{"compound": "ZrTiCo2As2", "space_group": "P-4m2", "method": "LDA", "reciprocal of the direction-averaged inverse hole effective mass [m0]": 1.106, "Voigt–Reuss–Hill shear modulus [GPa]": 97.02, "Young's modulus E in the Hill approximation [GPa]": 247.6, "c11 [GPa]": 315.2, "c12 [GPa]": 121.2}
{"compound": "Co2Cr2O7", "space_group": "Fdd2", "method": "r2SCAN", "maximum atom-resolved spin moment [μB]": 2.730}
{"compound": "Ir2Ni6GeSi7", "space_group": "Pm", "method": "SevenNet-l3i5 (machine-learned potential)", "Voigt–Reuss–Hill shear modulus [GPa]": 50.59, "Young's modulus E in the Hill approximation [GPa]": 138.7, "Poisson's ratio (Voigt–Reuss–Hill average)": 0.371, "aggregate compressional wave velocity V_P [km s⁻¹]": 5.536, "polycrystalline shear wave velocity [km s⁻¹]": 2.509, "Debye characteristic temperature from elastic data [K]": 358.3}
{"compound": "YPaO4", "space_group": "I4_1/amd", "system": "(001) biaxial strain, ε = +3%", "method": "PBEsol", "ε(0)": 27.0}
{"compound": "TiNbO4", "space_group": "P-4m2", "system": "in the unit cell of AlNbO4", "method": "PBEsol", "average distance from each atom to its closest neighbor [angstrom]": 1.942, "average Ti-site bond length (4 nearest neighbors) [angstrom]": 1.941}
{"compound": "Li2Fe2PAs", "space_group": "P4mm", "system": "(110) biaxial strain, ε = +2%", "method": "PBEsol", "relative change in the (110) interplanar spacing [%]": -0.621}
{"compound": "Rb2LiBiCl6", "space_group": "P4/mmm", "method": "PET-MAD-S 1.6 (machine-learned potential)", "K_0 [GPa]": 22}
{"compound": "Sc2SeTe2", "system": "atomically thin sheet, uniaxially strained in-plane by +2%, normal to a shortest lattice vector", "method": "PBE", "reciprocal of the direction-averaged inverse hole effective mass [m0]": 0.193, "total energy per atom referenced to zero strain [meV atom⁻¹]": 2.079, "σ_2D (uniaxial, tensile positive) [N/m]": 1.327}
{"compound": "HfO2", "space_group": "P4_2/nmc", "method": "GW (G0W0@PBE)", "calculated band-gap energy [eV]": 6.35, "experiment": "HfO2 (phase not stated): band gap = 6.0 eV (gate oxide)"}
{"compound": "MoWO6", "space_group": "P4mm", "system": "-3.6% uniaxial strain along [110]", "method": "PBE", "unit-cell edge length a [angstrom]": 5.217, "mass per unit volume [g/cm3]": 5.395, "min. O–1NN distance [angstrom]": 1.703}
{"compound": "zincblende HgSe", "space_group": "F-43m", "method": "PET-MAD-S 1.6+D3(BJ) (machine-learned potential)", "aggregate compressional wave velocity V_P [km s⁻¹]": 2.837, "polycrystalline shear wave velocity [km s⁻¹]": 1.214, "Debye characteristic temperature from elastic data [K]": 132.5, "experiment": "Debye temperature = 151 K (from elastic constants, 10 MHz pulse-echo elastic constants)"}
{"compound": "Sn2Ge2SSe3", "system": "atomically thin sheet, biaxial in-plane strain ε = +1%", "method": "rev-vdW-DF2", "average distance from each atom to its closest neighbor [angstrom]": 2.593, "thickness between the outermost atoms [angstrom]": 8.298, "min. Ge–1NN distance [angstrom]": 2.414, "first-shell Ge bond distance (max.) [angstrom]": 2.663}
{"compound": "CdZnTe2", "space_group": "P3m1", "method": "GW (G0W0@PBE)", "calculated band-gap energy [eV]": 1.33}
{"compound": "3R-WS2", "system": "+2% uniaxial strain parallel to [0001]", "method": "GFN1-xTB (tight binding)", "average volume per atom [A^3/atom]": 17.3, "experiment": "unstrained WS2 (R3m): volume = 17.74 Å³/atom (diffraction)"}
{"compound": "HfZrNbN3", "space_group": "I4mm", "method": "SevenNet-l3i5 (machine-learned potential)", "average volume per atom [A^3/atom]": 11.7}
{"compound": "TaS2", "space_group": "P-3m1", "system": "in the unit cell of HfS2", "method": "PBE+D3(BJ)", "K_0 [GPa]": 21}
{"compound": "Co3Ni3Cu2", "space_group": "Pmm2", "system": "(100) biaxial strain, ε = -1%", "method": "PBEsol", "N(E) within ~0.2 eV of E_F [states/eV per atom]": 1.086, "electron spin polarization in an energy window around E_F [%]": -68.43, "maximum atom-resolved spin moment [μB]": 1.626, "total energy per atom referenced to zero strain [meV atom⁻¹]": 2.766, "average of the two in-plane principal stresses (tension taken as positive) [GPa]": -4.159}
{"compound": "NbC", "space_group": "P-6m2", "method": "optB88-vdW", "average volume per atom [A^3/atom]": 11.8, "experiment": "NbC (Fm-3m): volume = 11.16 Å³/atom (diffraction)"}
{"compound": "Zn2AsBr", "space_group": "R3m", "method": "LDA", "average volume per atom [A^3/atom]": 23.5}
{"compound": "BeCd2HgSe4", "space_group": "Pmm2", "method": "LDA", "average volume per atom [A^3/atom]": 24.4}
{"compound": "Ge2Sn", "space_group": "P3m1", "method": "PBE", "N(E) within ~0.2 eV of E_F [states/eV per atom]": 0.079}
{"compound": "MgAl2", "space_group": "Cmcm", "system": "in the unit cell of InAl2", "method": "r2SCAN", "N(E) within ~0.2 eV of E_F [states/eV per atom]": 0.376}
{"compound": "CaMgH4", "space_group": "P2_1/m", "system": "(010) biaxial strain, ε = -0.75%", "method": "PBEsol", "calculated E_g (direct) [eV]": 2.927}
{"compound": "V5B2Si", "space_group": "I4/mcm", "method": "PBEsol", "enthalpy of formation [eV/atom]": -0.74}
{"compound": "MnBi", "space_group": "P6_3/mmc", "method": "r2SCAN", "N(E) within ~0.2 eV of E_F [states/eV per atom]": 0.388, "average Fermi velocity [10⁵ m/s]": 5.911, "electron spin polarization in an energy window around E_F [%]": -2.11, "maximum atom-resolved spin moment [μB]": 3.786, "experiment": "ordered moment = 3.5 μB (single crystal, for Mn, 300 K, single-crystal neutron diffraction)"}
{"compound": "wurtzite GaSb", "space_group": "P63mc", "system": "+1.2% biaxial strain in the (0001) plane", "method": "TPSS", "calculated band-gap energy [eV]": 0.00, "experiment": "GaSb (P63mc): band gap = 0.84 eV (nanostructure, monochromated valence EELS onset)"}
{"compound": "Sn3Ge4S7", "space_group": "C2/m", "method": "PBE", "average S-site bond length (6 nearest neighbors) [angstrom]": 2.810}
{"compound": "SnGe2SiO8", "space_group": "Cmmm", "method": "PBEsol", "remark": "without LO-TO splitting", "maximum zone-center phonon frequency (no LO-TO splitting) [cm^-1]": 833}
{"compound": "Li2TaNbO6", "space_group": "R-3", "method": "HSE03", "calculated E_g (direct) [eV]": 4.182}
{"compound": "PtNiGeSi", "space_group": "Pmn2_1", "method": "LAK", "N(E) within ~0.2 eV of E_F [states/eV per atom]": 0.245}
{"compound": "FePd3Co3Al", "space_group": "P-4m2", "method": "optB86b-vdW", "remark": "doubtful: it includes the strain energy of another functional's geometry", "enthalpy of formation [eV/atom]": -0.14}
{"compound": "NiZnSe2", "space_group": "R-3m", "system": "(0001) biaxial strain, ε = -0.8%", "method": "PET-OMat-S (machine-learned potential)", "frequency of the lowest Γ-point optical mode (negative values denote imaginary frequencies) [cm^-1]": 66.22}